{"compound": "Mg2CaSb2", "space_group": "P-3m1, no. 164", "system": "under uniaxial strain of +1.5% in the [11-20] direction", "method": "r2SCAN meta-GGA", "cell volume per atom [Å3/atom]": 29, "lab value": "unstrained Mg2CaSb2 (P-3m1): volume = 28.51 Å³/atom (diffraction)"}
{"compound": "Mg2Zr2Cd", "space_group": "I4/mmm", "method": "DFT (PBEsol)", "formation energy per atom [eV per atom]": 0.0}
{"compound": "Ge2Nb4GaSiSb4", "space_group": "I-42m, no. 121", "method": "PET-OMat-S (machine-learned potential)", "Hill-averaged shear modulus GH [GPa]": 72.29, "E_Hill [GPa]": 180.1, "maximum zone-centre vibrational frequency of the computational cell [cm-1]": 291.7, "alloy formation enthalpy from the P-4m2 parent compounds GeNb2SiSb2 and GeNb2GaSb2 [meV per atom]": -3.412, "isotropic Poisson ratio (VRH)": 0.246, "longitudinal sound velocity vl (polycrystalline) [km/s]": 5.203}
{"compound": "IrRbLiKH6", "space_group": "F-43m, no. 216", "method": "r2SCAN+SOC", "formation energy per atom [eV per atom]": -0.3}